When Zn5S2Se2Te (space group R3m, #160) is calculated with MACE-MPA-0 (machine-learned potential), the volume is 23.4 Å³/atom. When MgPb (space group Pmma) is calculated with GGA-PBE, the volume is 26.6 Å³/atom. When Na8Ti3SnO12 (sodium titanium tin oxide) (space group C2, #5) is calculated with MACE-MPA-0 (machine-learned potential), the volume is 11.7 Å³/atom. When TaW2ZrSe5S3 (space group Pm, #6) is calculated with GFN1-xTB (tight binding) (remark: doubtful: it relaxed to a cell whose proportions differ from the given one's by over 8%), the volume is 19.0 Å³/atom. We ran GGA-PBE on intermetallic Ca2Ag7 (space group Cmcm, #63) and found that its volume is 21.1 Å³/atom. When wurtzite HgTe is calculated with GGA-PBEsol, the volume is 34.5 Å³/atom. In experiments on HgTe (F-43m), the volume is 33.50 Å³/atom (diffraction). When HfTe2 (hafnium telluride) (space group P-3m1, #164) is calculated with PBE+D3(BJ), the volume is 28.5 Å³/atom. We ran r2SCAN+D3(BJ) on TiSn2S6 (titanium tin sulfide) (space group C2/m, #12) and found that its volume is 21.9 Å³/atom.